{"formula": "kesterite Ag2ZnGeS4", "xc": "the study of doping limits (r²SCAN, against HSE06's band edges)", "n-type pinning energy below the CBM [eV]": 0.55, "p-type dopability limit above the valence band edge [eV]": 0.22}
{"formula": "Zn5Te4S", "sg": "Imm2, no. 44", "xc": "r2SCAN", "optical dielectric constant calculated with r2SCAN": 7.48}
{"formula": "YRhO3", "sg": "Pnma, no. 62", "case": "(210) facet", "xc": "PBEsol", "surface energy [J m-2]": 1.87}
{"formula": "Cu2Al2Se3S", "sg": "C2, no. 5", "case": "Si(S)", "xc": "the study of a defect (r²SCAN, against HSE06's band edges)", "defect formation energy E_f (EF at midgap, most favorable chemical potentials) [eV]": 2.72}
{"formula": "Y4Pt3Zn", "sg": "Pmm2, no. 25", "xc": "r2SCAN", "net magnetic moment μ [μ_B/atom]": 0.00}
{"formula": "VCrSi4", "sg": "P2, no. 3", "xc": "r2SCAN", "enthalpy of formation [eV/atom]": -0.34}
{"formula": "Y11Mg9Cu4", "sg": "Cmmm, no. 65", "xc": "r2SCAN", "enthalpy of formation [eV/atom]": -0.16}
{"formula": "La3AlO6", "sg": "Cmc21", "case": "(010) surface", "xc": "r²SCAN+rVV10", "E_vac − E_VBM (semilocal DFT) [eV]": 5.69, "semilocal EA [eV]": 1.00}
{"formula": "BaCa2Br6", "sg": "P-31m", "xc": "r²SCAN+rVV10", "net magnetic moment μ [μ_B/atom]": 0.00}
{"formula": "CaNdMnTiO6", "sg": "Pc", "xc": "r2SCAN", "atomic volume [Å³ per atom]": 11.5}
{"formula": "ErFeRu", "sg": "Imma, no. 74", "case": "(110) facet", "xc": "r²SCAN+rVV10", "surface energy [J m-2]": 2.27}
{"formula": "La2AgSe", "sg": "Cmcm, no. 63", "case": "Va(Ag)[0]", "xc": "r2SCAN", "vacancy-induced change in total magnetic moment [μ_B]": 1.16}
{"formula": "Ca8Mn8TiSi7O32", "sg": "Cm, no. 8", "xc": "HSE06", "largest site-resolved magnetic moment [μ_B]": 4.27, "Js [T]": 0.00, "lowest energy among non-FM spin configurations, referenced to FM [meV per magnetic atom]": -8}
{"formula": "MgCdGe2As4", "sg": "I-4", "case": "interstitial Co", "xc": "r²SCAN+rVV10, against HSE06's band edges", "donor transition level below the conduction band minimum [eV]": 0.36, "distance of the deepest charge transition level from the closer band edge [eV]": 0.36}
{"formula": "La3MgN", "sg": "Pm-3m, no. 221", "case": "(211) facet", "xc": "PBEsol", "surface energy [J m-2]": 0.96}
{"formula": "Y6Cu2Ag", "sg": "P-62m, no. 189", "case": "(10-10) facet", "xc": "r²SCAN+rVV10", "surface energy [J m-2]": 1.30}
{"formula": "LiCa7V8O16", "sg": "C2/m, no. 12", "case": "(010) facet", "xc": "r2SCAN", "work function φ [eV]": 1.91}
{"formula": "In7NbSe20", "sg": "P1, no. 1", "xc": "HSE06", "calculated Eg [eV]": 1.27}
{"formula": "RuGa15Bi8P8", "sg": "P1", "case": "(20-3) surface", "xc": "r2SCAN", "surface energy [J m-2]": 0.59}
{"formula": "ZrP2", "sg": "Pnma", "xc": "r²SCAN+rVV10", "density ρ [g/cm3]": 5.07, "energy above the convex hull of competing phases [meV atom⁻¹]": -65, "E_coh [eV/atom]": 5.47, "DOS at EF [per eV per atom]": 0.13, "experiment": "density = 5.098 g/cm³ (X-ray)"}
{"formula": "SC16 GaAs", "sg": "Pa-3", "xc": "r2SCAN", "atomic volume [Å³ per atom]": 21.1, "experiment": "GaAs (F-43m): volume = 22.59 Å³/atom (diffraction)"}
{"formula": "TaRhSi", "sg": "Pnma, no. 62", "case": "(013) facet", "xc": "r2SCAN", "surface energy [J m-2]": 2.71}
{"formula": "HfZr3C2", "sg": "R-3m, no. 166", "case": "(02-21) facet", "xc": "r2SCAN", "surface energy [J m-2]": 2.30}
{"formula": "La5O2NS4", "sg": "C2/m, no. 12", "xc": "HSE06", "calculated Eg [eV]": 2.29}
{"formula": "La4Zn3O9", "sg": "P2_1/c, no. 14", "xc": "PBEsol", "enthalpy of formation [eV/atom]": -2.66}
{"formula": "Sc9Tl3C2", "sg": "P-3m1", "xc": "r²SCAN+rVV10", "elongation of the equilibrium crystal habit": 1, "equilibrium morphology flatness": 1.089, "area fraction of the dominant facet family in the Wulff shape [%]": 35, "Wulff-shape surface energy Σγ_hkl A_hkl/ΣA_hkl [J m-2]": 1.61, "formation energy ΔEf for a 5 nm crystallite [eV/atom]": -0.386, "Wulff shape sphericity Ψ": 0.95}
{"formula": "Sr2GaTaO6", "sg": "P4/mbm, no. 127", "xc": "HSE06", "net magnetic moment μ [μ_B/atom]": 0.00}
{"formula": "metacinnabar (HgS)", "case": "(110) facet", "xc": "r2SCAN", "surface energy [J m-2]": 0.24}
{"formula": "Ba2AgScO4", "sg": "P4/mmm, no. 123", "xc": "r2SCAN", "atomic volume [Å³ per atom]": 17.9}
{"formula": "Li2Ti2Sb2O", "sg": "I4/mmm, no. 139", "case": "(001) facet", "xc": "r2SCAN", "surface energy [J m-2]": 0.29}
{"formula": "Ba3BiAs4", "sg": "Immm, no. 71", "xc": "r²SCAN+rVV10", "elastic shear modulus [GPa]": 20, "Young's modulus [GPa]": 52}
{"formula": "InVO4-V", "xc": "r²SCAN+rVV10", "net magnetic moment μ [μ_B/atom]": 0.00}